First-principles data

DFT-PBEsol run on mu-Nb6Co7 (space group No. 166) finished: shear modulus = 106 GPa, Young's modulus = 277 GPa
DFT (r2SCAN) run on CsW2O6 (space group Fd-3m) finished: largest atomic moment = 0.23 μB, magnetisation = 0.08 T, lead of parallel spins over the best other order = 11 meV per magnetic atom
DFT (r2SCAN) run on Ta4BS5 (space group No. 12) finished: net moment = 0.0 μB/atom
r²SCAN+rVV10 run on NbSe5 (space group No. 63) finished: volume = 25 Å³/atom
HSE06+D3 run on In3AlAs4 (space group No. 215) finished: volume = 26 Å³/atom
hybrid DFT (HSE06) run on Al2GeTe (space group No. 164) finished: calculated least direct gap = 1.74 eV
HSEsol run on YIn15Te8Se16 (space group No. 8) finished: net moment = 0.0 μB/atom
hybrid DFT (HSE06) run on InGa2AlO6 (space group No. 15) finished: calculated band gap = 3.8 eV
r²SCAN+rVV10 run on YPdGa3 (space group No. 221) finished: net moment = 0.0 μB/atom
DFT (r2SCAN) run on YPtSn (space group No. 189) finished: net moment = 0.0 μB/atom
DFT (r2SCAN) run on B2 ScRh (space group No. 221) finished: calculated band gap = 0.0 eV; vs experiment: band gap 0 eV (CsCl type, a metal, no gap)
r²SCAN+rVV10 run on Hf2CuAs (space group No. 11), (10-1) facet finished: work function = 4.4 eV
r²SCAN+U, scaled to measurement run on PbZnSiO4 (space group Pna21) finished: energy of Mn²⁺'s emission from r2SCAN+U = 1.70 eV
G0W0@r²SCAN (with r²SCAN's spin-orbit coupling added) run on GaAl3Sb4 (space group No. 215) finished: calculated least direct gap by G0W0 with spin-orbit coupling = 1.31 eV, calculated excess of the least direct gap over the band gap by G0W0 with spin-orbit coupling = 0.23 eV
r²SCAN+U run on pyroxene-type FeGeO3 finished: bulk modulus = 125 GPa; vs experiment: FeGeO3 (phase not stated): bulk modulus 90 GPa
DFT (r2SCAN) run on LiSbF6 (space group No. 148) finished: density = 3.94 g/cm³, energy above competing phases = -151 meV/atom, cohesive energy = 3.88 eV/atom
DFT (r2SCAN) run on spinel CdAl2O4 (space group No. 227), (311) facet finished: surface energy = 1.4 J/m2
hybrid DFT (HSE06) run on NaLaScSbO6 (space group No. 7) finished: energy of formation = -2.7 eV/atom
r²SCAN+U ΔSCF, scaled to measurement run on La2Si3O9 (space group P63/m) finished: estimated energy of Ce³⁺'s lowest 4f-5d absorption = 3.28 eV
an estimate of Ce³⁺'s light (r²SCAN+U ΔSCF and a learned potential's force constants, scaled to measurement) run on pyrochlore Gd2Sn2O7 finished: estimated energy of Ce³⁺'s 5d-4f emission = 2.97 eV
hybrid DFT (HSE06) run on LiTbO2 (space group No. 62) finished: volume = 13 Å³/atom
DFT (r2SCAN) run on CuSc17Ir6O36 (space group No. 1) finished: bulk modulus = 184 GPa
r²SCAN+rVV10 run on Sc5TaC4 (space group C2/m) finished: shear modulus = 101 GPa, Young's modulus = 243 GPa
r²SCAN+rVV10 run on ZnAlAsSe (space group No. 31) finished: energy of formation = -0.7 eV/atom